DFT results

Crystal	Space group	Theory	Result	expt.
La₂H₂I₃Cl	P3m1, trigonal	r2SCAN+rVV10	calculated smallest direct band-gap energy E_g,dir 3.50 eV; calculated band gap including spin-orbit coupling 3.29 eV	-
Ba₂PuO₂(PO₄)₂	C2/m, monoclinic	r2SCAN shifted to the HSE06 gap	n(0) 1.77; optical permittivity ε_opt 3.13; refractive index n (λ = 589 nm) 1.81; double refraction at long wavelengths 0.098; double refraction for 589 nm light 0.090; Abbe number 22	-
CaGa2Al	Pnma	r2SCAN meta-GGA	heat of formation -0.46 eV/atom	-
LaRh₂Zn₄	P4₂/mnm, tetragonal	r2SCAN meta-GGA	abs. cross section per particle volume (small sphere in water, 400–700 nm) 16 μm²/μm³; abs. cross section per particle volume (small sphere in water, 700–1350 nm) 4.5 μm²/μm³	-
AgIn	Pmmn	r2SCAN meta-GGA	unscreened plasma energy of the conduction electrons 7.21 eV; minimum unscreened ħω_p over polarizations 6.34 eV; ħω of the lowest plasmon 9.78 eV; −Re(ε)/Im(ε) at a wavelength of 633 nm 1.2; α_s (opaque sample) 19 %; fraction of daylight transmitted by a 10-nm-thick film 18 %	-
KFeMo₂O₈	C2/c, monoclinic	r2SCAN+U	conduction-band effective mass 3.70 m0	-
SrCuMgF₆	C2/c, monoclinic	r2SCAN+U	energy above hull (E_hull) 39 meV/atom; theoretical density 3.86 g/cm³	-
beta-BiFeO₃	-	r2SCAN+U	shear modulus G 75.9 GPa; Young's modulus 200 GPa; Poisson's coefficient ν 0.32; theoretical density 8.64 g/cm³; hydrostatic bulk modulus 181 GPa; universal anisotropy factor A_U 0.15	BiFeO3 (R3c): density 8.4 g/cm³, bulk modulus 100 GPa (powder, synchrotron XRD in a diamond anvil cell at room temperature)
RhGeS	P2₁, monoclinic	r2SCAN meta-GGA	electron occupation of the 4s subshell per germanium atom 1.5; Ge 4s-band center vs. VBM (occupied states) -8.20 eV; electron occupation of the 4p subshell per germanium atom 2.4; Ge 4p-band center vs. VBM (occupied states) -3.29 eV; electron occupation of the 4d subshell per rhodium atom 8.1; Rh 4d-band center vs. VBM (occupied states) -2.98 eV	-
Rb₃Ac₂NpSe₆	C2/m, monoclinic	r2SCAN+rVV10	electron mass in a direction 7° away from the perpendicular to the b–c plane 0.51 m0; electron effective mass along b 0.67 m0; effective mass of electrons at an angle of 7° to the crystallographic c axis 0.71 m0	-
TiAlB₄	Immm, orthorhombic	r2SCAN meta-GGA	V_zz at the Ti nucleus -1.24 ×10²¹ V/m²; EFG asymmetry (Ti) 0.37; size of the Ti NMR quadrupolar coupling C_Q 7.41 MHz; Ti NQR frequency ν_NQR (highest line) 1.56 MHz; V_zz at the Al nucleus 1.27 ×10²¹ V/m²; EFG asymmetry (Al) 0.70	-
Ta₃Ru₂Pt	Pmma, orthorhombic	r2SCAN meta-GGA	abs. cross section per particle volume (small sphere in water, 400–700 nm) 10 μm²/μm³; abs. cross section per particle volume (small sphere in water, 700–1350 nm) 4.2 μm²/μm³	-
Tl₂TaCl₄F₂	C2/m, monoclinic	r2SCAN+rVV10	V_zz at the F nucleus 1.33 ×10²¹ V/m²; EFG asymmetry (F) 0.14	-
Rb₃PuF₇	Cm, monoclinic	r2SCAN+U	Pu-projected spin moment magnitude from a calculation with spin-orbit coupling 3.39 μB; total spin magnetization with SOC 3.85 μB per formula unit	-
Rb₃Pb₄F₁₂	Im3̄, cubic	r2SCAN meta-GGA	optical dielectric constant (real part, 633 nm) 1.8; absorptive part ε_2 of the complex permittivity for 633 nm light 0.06	-
C₁₆H₁₀CrO₆S	P2₁/m, monoclinic	r2SCAN+rVV10	energy separation between the two highest valence bands 0.00 eV	-